Compound; Space group; Case; Theory; Result; measured
Sm2ThS5; #62; absolute temperature 600 K; DFT-r2SCAN; "κ_lat 1.1 W/m-K; isotopically pure lattice thermal conductivity 1.1 W/m-K; lattice thermal conductivity at a grain size of 100 nm 0.93 W/m-K; thermal diffusivity α (lattice only) 0.63 mm²/s; C_V per unit volume 1.76 MJ/(m³ K); heat-capacity-weighted anharmonic phonon linewidth as a percentage of frequency 6.1"; -
nevskite (BiSe); -; absolute temperature 300 K; r2SCAN+rVV10; "phonon thermal conductivity along the a axis 2.0 W/m-K; lattice thermal conductivity along [010] 2.0 W/m-K"; thermal conductivity = 0.6 W/(m K) (300 K, less the electrons' part)